Simulation summary

- FeCuAl [#129], spins up-down-up-down: r2SCAN largest atomic spin magnetic moment 1.925 μ_B
- CdTe [R-3m]: r²SCAN+D3(BJ) mean atomic volume 32.5 Å³/atom; vs lab value: CdTe (F-43m): volume = 34.01 Å³/atom (diffraction)
- NiAgIr6 [#123]: r2SCAN E_form 0.28 eV/atom
- Rh3Ni3Ru2Al8 [P4/mmm], P4/mmm order with 50% unlike pairs: r²SCAN+rVV10 E_form -0.88 eV/atom
- Hf2Fe7 [#12]: N12 (remark: doubtful: it includes the strain energy of another functional's geometry) E_form -0.16 eV/atom
- ordered Ge0.75Si0.25 [#11], -2% biaxial strain in the (001) plane: HSE06 theoretical bandgap energy 0.37 eV
- WNi2 [#12]: RPA@r²SCAN E_form 0.07 eV/atom
- ZrVS2 [Pmma]: HSE06 largest atomic spin magnetic moment 2.297 μ_B
- LuIn2 [#191]: r2SCAN single-crystal elastic constant C13 45.63 GPa, single-crystal elastic constant C33 109.1 GPa, single-crystal elastic constant C44 49.11 GPa, polycrystalline Poisson's ratio ν (Hill average) 0.314, vL (polycrystal) 3.393 km s⁻¹, polycrystalline transverse sound velocity 1.767 km s⁻¹
- TaMo2N3 [#155]: SCAN E_form -0.70 eV/atom
- inverse Heusler Ti2FeGa: PET-OMat-S (machine-learned potential) mean atomic volume 14.2 Å³/atom
- Pb3SnS2Se2 [Pmm2], +1% uniaxial strain along [100]: PBEsol theoretical bandgap energy 0.00 eV
- Sr2Rh2Ru [#71]: r2SCAN (remark: doubtful: it includes the strain energy of another functional's geometry) E_form -0.09 eV/atom
- ordered Ga0.5Al0.5P0.5Sb0.5 [#115]: PBEsol single-crystal elastic constant C33 101.6 GPa, single-crystal elastic constant C44 45.66 GPa, polycrystalline Poisson's ratio ν (Hill average) 0.263, Vickers hardness predicted by an empirical model 5.616 GPa, vL (polycrystal) 5.213 km s⁻¹, polycrystalline transverse sound velocity 2.956 km s⁻¹
- Rb2AgAsF6 [#225]: PBEsol theoretical bandgap energy 2.14 eV
- Ag3TlGa2S6 [I-4]: PBEsol (remark: without LO-TO splitting) top zone-centre optical mode 355 cm^-1
- SrB6 [Pm-3m]: r2SCAN (remark: without LO-TO splitting) top zone-centre optical mode 1208 cm^-1
- Fe4Pd4Ni5 [#87]: r2SCAN electronic DOS in a window of about ±0.4 eV centered on the Fermi energy 0.653 states/eV per atom, spin polarization ratio near the Fermi energy -61.27 %, largest atomic spin magnetic moment 3.227 μ_B
- TiSiC2 [#186], +1.5% uniaxial strain along [11-20], other dimensions held: vdW-DF2 theoretical bandgap energy 1.26 eV
- SrTiO3 [#38], on the lattice of BaTiO3: AM05 theoretical bandgap energy 2.19 eV; vs lab value: unstrained SrTiO3 (cubic perovskite, Pm-3m): band gap = 3.2 eV
- Mo7Co6 [#166]: r2SCAN electronic DOS in a window of about ±0.4 eV centered on the Fermi energy 0.971 states/eV per atom
- NbNi [#123]: AM05 mean atomic volume 13.7 Å³/atom
- Pb6S2SeTe3 [Pmmm], +1.5% biaxial strain in the (001) plane: PET-OMat-S (machine-learned potential) strain energy 3.278 meV per atom, mean in-plane stress (negative in compression) 1.068 GPa
- Nb8Fe [#69], at 4 GPa: r2SCAN lattice parameter along the a axis 4.536 Å, b 9.722 Å, lattice constant c 13.66 Å, crystallographic density Dx 8.809 g/cc, mean NN distance 2.725 Å, minimum distance from Fe to its nearest neighbors 2.727 Å